At the DFT-PBEsol level, β-SnF2 shows an average volume per atom of 17.1 Å^3/atom. Measurements on it find a volume of 18.11 Å³/atom (diffraction).
At the DFT (LDA) level, the lithium copper oxide LiCuO (Cmcm, No. 63) shows a formation energy of -1.23 eV atom⁻¹. Experiment gives LiCuO (I4/mmm) a formation enthalpy of -391.1 kJ/mol (powder, 298 K, HCl solution calorimetry at room temperature).
According to DFT-r2SCAN, Ta2W3Ge2Si8 (Fmm2, No. 42) (+1% equibiaxial strain in (001)) has a D(E) averaged from about 0.4 eV below to about 0.4 eV above E_F of 0.239 states/eV per atom, an E_strained − E_unstrained of 3.956 meV per atom and an average in-plane normal stress (+ tensile, − compressive) of 4.421 GPa.
According to Stillinger-Weber (force field), ordered Hg0.8Zn0.2S (I-4m2, No. 119) has a min. optical phonon freq. at Γ (imag. as negative) of 35.28 1/cm.
At the PET-OMAD-S (machine-learned potential) level, Au2As2S3TeSe2 (Cm, No. 8) shows an average volume per atom of 25.2 Å^3/atom.
According to DFT (LDA), the scandium vanadium carbide ScVC2 (R-3m, No. 166) (-0.75% equibiaxial strain in (0001)) has an average volume per atom of 9.9 Å^3/atom.
At the optB86b-vdW level, the titanium tantalum niobium nitride TiTaNb2N4 (P4/mmm, No. 123) (at 1.5 GPa) shows an average volume per atom of 10.5 Å^3/atom.
According to DFT-PBEsol, Au7Zn intermetallic (P2/m, No. 10) (ε = +1.5% along [010], all other strain components zero) has an average nearest-neighbour interatomic distance of 2.812 angstrom, a shortest bond length from Zn to its first coordination sphere of 2.756 angstrom and a longest center-to-vertex distance in the Zn coordination polyhedron of 2.964 angstrom.
According to DFT-PBEsol, cubic ReO3 (Pm-3m, No. 221) (ε = +2% along [001], all other strain components zero) has a theoretical electronic band gap of 0.00 eV. Experimentally, unstrained ReO3 (Pm-3m) has a band gap of 0 eV (metallic, no gap).
At the RPBE level, a 2D sheet of GeSb2Se4 (remark: doubtful) shows an E_vac − E_CBM of 4.59 eV.
At the DFT-PBEsol level, Cd3Pb3S5Se (P3m1) shows a CBM effective mass of 0.73 mₑ.
At the DFT (LDA) level, zincblende BP (F-43m, No. 216) (-3% equibiaxial strain in (001)) shows a theoretical electronic band gap of 0.81 eV. Measurements on unstrained BP (zinc blende, F-43m) find a band gap of 2.0 eV.